DFT results

We ran r²SCAN on Ba7GaB6O18 (space group No. 148) and found that its bulk modulus B0 is 69 GPa. We ran r²SCAN on BaAg4Al6 (space group P-6m2) and found that its bulk modulus B0 is 78 GPa. We ran r²SCAN on GaLu5S9 (space group No. 2) and found that its bulk modulus B0 is 54 GPa. When Ag4MgY3 (space group No. 123) is calculated with r²SCAN, the bulk modulus B0 is 69 GPa. We ran r²SCAN on Ga2ZnPtLa (space group No. 44) and found that its bulk modulus B0 is 97 GPa. We ran r2SCAN+U on pyrophanite (manganese titanate) and found that its bulk modulus B0 is 176 GPa. Experimentally, MnTiO3 (R-3) has a bulk modulus of 170 GPa. We ran r2SCAN+U on CrO(OH) (space group Pmn21) and found that its bulk modulus B0 is 182 GPa. In the lab, CrO(OH) (Pmn21) shows a bulk modulus of 191 GPa (300 K, synchrotron X-ray diffraction to 6.2 GPa). When PdNiSr6 (space group No. 163) is calculated with r²SCAN, the bulk modulus B0 is 18 GPa. We ran r²SCAN on Zn3CuMg2 (space group No. 166) and found that its bulk modulus B0 is 85 GPa. When VBaF7 (space group No. 11) is calculated with r²SCAN, the bulk modulus B0 is 44 GPa. We ran r2SCAN+rVV10 on Sr2GeTe2S2 (space group No. 11) and found that its bulk modulus B0 is 36 GPa. We ran r²SCAN on alpha-rubidium azide and found that its bulk modulus B0 is 21 GPa. When RbN3 (I4/mcm) is measured, the bulk modulus is 18.4 GPa (295 K, in-situ high-pressure X-ray diffraction).